Simulation summary

monoclinic ordered BeZnTe1.5S0.5 (Cm); PBEsol; longitudinal wave velocity of the polycrystalline aggregate 4.410 km s⁻¹; polycrystalline transverse sound velocity 2.443 km s⁻¹; Debye temperature from elastic wave velocities 285.6 K
orthorhombic Ra4TeSH4 (Cmmm); PBEsol; longitudinal wave velocity of the polycrystalline aggregate 2.791 km s⁻¹; polycrystalline transverse sound velocity 1.447 km s⁻¹; Debye temperature from elastic wave velocities 162.3 K
Ga2Al3As4Sb (Imm2); PBEsol; longitudinal wave velocity of the polycrystalline aggregate 5.129 km s⁻¹; polycrystalline transverse sound velocity 2.917 km s⁻¹; Debye temperature from elastic wave velocities 335.0 K
cubic Sc2CrH6 (Fm-3m); PET-OMat-S+D3(BJ) (machine-learned potential); longitudinal wave velocity of the polycrystalline aggregate 7.439 km s⁻¹; polycrystalline transverse sound velocity 4.380 km s⁻¹; Debye temperature from elastic wave velocities 737.1 K
monoclinic Fe5Ni7 (C2/m); PBEsol; longitudinal wave velocity of the polycrystalline aggregate 6.184 km s⁻¹; polycrystalline transverse sound velocity 3.249 km s⁻¹; Debye temperature from elastic wave velocities 490.2 K
orthorhombic ordered Mo0.5W0.5Co2Ni (Cmmm); HSE06; longitudinal wave velocity of the polycrystalline aggregate 6.394 km s⁻¹; polycrystalline transverse sound velocity 3.442 km s⁻¹; Debye temperature from elastic wave velocities 511.0 K
triclinic GaAlSTeSe (P1); PBEsol; longitudinal wave velocity of the polycrystalline aggregate 3.551 km s⁻¹; polycrystalline transverse sound velocity 2.096 km s⁻¹; Debye temperature from elastic wave velocities 233.8 K
monoclinic ordered Mg0.6Zn0.4S0.2Se0.8 (C2); PBEsol; longitudinal wave velocity of the polycrystalline aggregate 4.641 km s⁻¹; polycrystalline transverse sound velocity 2.269 km s⁻¹; Debye temperature from elastic wave velocities 263.5 K
orthorhombic Y4BSeS2 (Cmmm); HSE06; longitudinal wave velocity of the polycrystalline aggregate 5.894 km s⁻¹; polycrystalline transverse sound velocity 3.570 km s⁻¹; Debye temperature from elastic wave velocities 422.9 K
monoclinic Hf2Nb4C3 (C2/m); r²SCAN; longitudinal wave velocity of the polycrystalline aggregate 6.042 km s⁻¹; polycrystalline transverse sound velocity 3.404 km s⁻¹; Debye temperature from elastic wave velocities 459.9 K
Cu4CoSnSiS7 (P1); PBEsol (remark: not the ground state); longitudinal wave velocity of the polycrystalline aggregate 5.404 km s⁻¹; polycrystalline transverse sound velocity 2.725 km s⁻¹; Debye temperature from elastic wave velocities 347.4 K
orthorhombic La3YSi4 (Amm2); PBEsol; longitudinal wave velocity of the polycrystalline aggregate 5.180 km s⁻¹; polycrystalline transverse sound velocity 3.084 km s⁻¹; Debye temperature from elastic wave velocities 352.9 K
cubic Ca3ZnN (Pm-3m); PET-MAD-S 1.6 (machine-learned potential); longitudinal wave velocity of the polycrystalline aggregate 5.383 km s⁻¹; polycrystalline transverse sound velocity 3.130 km s⁻¹; Debye temperature from elastic wave velocities 364.6 K
triclinic Pb2Bi2AsPO10 (P1); PBEsol; longitudinal wave velocity of the polycrystalline aggregate 3.069 km s⁻¹; polycrystalline transverse sound velocity 1.787 km s⁻¹; Debye temperature from elastic wave velocities 236.4 K
K2InTiCl6 (R-3); PBEsol; longitudinal wave velocity of the polycrystalline aggregate 3.093 km s⁻¹; polycrystalline transverse sound velocity 1.363 km s⁻¹; Debye temperature from elastic wave velocities 149.6 K
cubic ZrRuIrAl (F-43m); PBEsol; longitudinal wave velocity of the polycrystalline aggregate 5.764 km s⁻¹; polycrystalline transverse sound velocity 3.147 km s⁻¹; Debye temperature from elastic wave velocities 421.1 K
orthorhombic Pt5In2Ga (Pbam); PBEsol; longitudinal wave velocity of the polycrystalline aggregate 3.826 km s⁻¹; polycrystalline transverse sound velocity 1.458 km s⁻¹; Debye temperature from elastic wave velocities 195.4 K
KI (Fm-3m); PET-OMAD-S (machine-learned potential); longitudinal wave velocity of the polycrystalline aggregate 2.463 km s⁻¹; polycrystalline transverse sound velocity 1.300 km s⁻¹; Debye temperature from elastic wave velocities 123.5 K [lab value: longitudinal speed of sound 2.62 km/s (at 298 K), transverse speed of sound 1.387 km/s (rock salt, single crystal, 298 K, Hill average of single-crystal constants, ultrasonic pulse), Debye temperature 132 K (cubic)]
tetragonal ordered Y3Au2Al0.5Ga0.5 (I4/mmm); HSE06; longitudinal wave velocity of the polycrystalline aggregate 3.925 km s⁻¹; polycrystalline transverse sound velocity 2.129 km s⁻¹; Debye temperature from elastic wave velocities 247.8 K
orthorhombic HfIrCoIn (Imm2); r²SCAN; longitudinal wave velocity of the polycrystalline aggregate 4.524 km s⁻¹; polycrystalline transverse sound velocity 2.363 km s⁻¹; Debye temperature from elastic wave velocities 310.6 K
K2PtCl6-type Rb2TiCl6; HSE06; longitudinal wave velocity of the polycrystalline aggregate 2.658 km s⁻¹; polycrystalline transverse sound velocity 1.477 km s⁻¹; Debye temperature from elastic wave velocities 159.6 K
cubic RhCo3 (Pm-3m); r²SCAN (remark: doubtful); longitudinal wave velocity of the polycrystalline aggregate 5.945 km s⁻¹; polycrystalline transverse sound velocity 3.197 km s⁻¹; Debye temperature from elastic wave velocities 465.6 K
orthorhombic ScMo2Al2In2 (Imm2); PBEsol; longitudinal wave velocity of the polycrystalline aggregate 5.775 km s⁻¹; polycrystalline transverse sound velocity 3.236 km s⁻¹; Debye temperature from elastic wave velocities 409.4 K
orthorhombic FeGeOS (P212121); PBEsol; longitudinal wave velocity of the polycrystalline aggregate 5.267 km s⁻¹; polycrystalline transverse sound velocity 3.113 km s⁻¹; Debye temperature from elastic wave velocities 421.7 K
triclinic InGa2Al3Sb4P2 (P1); PET-OMAD-S+D3(BJ) (machine-learned potential); longitudinal wave velocity of the polycrystalline aggregate 4.529 km s⁻¹; polycrystalline transverse sound velocity 2.437 km s⁻¹; Debye temperature from elastic wave velocities 275.1 K
orthorhombic NaAg3ZrSe2S2 (Cmm2); GAM; longitudinal wave velocity of the polycrystalline aggregate 2.884 km s⁻¹; polycrystalline transverse sound velocity 1.517 km s⁻¹; Debye temperature from elastic wave velocities 164.3 K
Ca2AgIn (Fm-3m); MACE-MPA-0 (machine-learned potential); longitudinal wave velocity of the polycrystalline aggregate 3.412 km s⁻¹; polycrystalline transverse sound velocity 1.894 km s⁻¹; Debye temperature from elastic wave velocities 207.1 K
fcc Ac; MACE-MPA-0 (machine-learned potential); longitudinal wave velocity of the polycrystalline aggregate 2.667 km s⁻¹; polycrystalline transverse sound velocity 1.555 km s⁻¹; Debye temperature from elastic wave velocities 144.2 K
Zr3RuLiZn (I4/mmm); PBEsol; longitudinal wave velocity of the polycrystalline aggregate 5.047 km s⁻¹; polycrystalline transverse sound velocity 2.632 km s⁻¹; Debye temperature from elastic wave velocities 337.6 K
rhombohedral ordered In0.5Ga0.5AlS3 (R3); PBEsol; longitudinal wave velocity of the polycrystalline aggregate 6.261 km s⁻¹; polycrystalline transverse sound velocity 3.317 km s⁻¹; Debye temperature from elastic wave velocities 417.7 K
orthorhombic In4Al2B2Sb7As (Imm2); MACE-MPA-0 (machine-learned potential); longitudinal wave velocity of the polycrystalline aggregate 3.641 km s⁻¹; polycrystalline transverse sound velocity 1.746 km s⁻¹; Debye temperature from elastic wave velocities 190.3 K
monoclinic ordered YNiAl1.5Ga0.5 (Cm); HSE06; longitudinal wave velocity of the polycrystalline aggregate 5.806 km s⁻¹; polycrystalline transverse sound velocity 3.400 km s⁻¹; Debye temperature from elastic wave velocities 431.7 K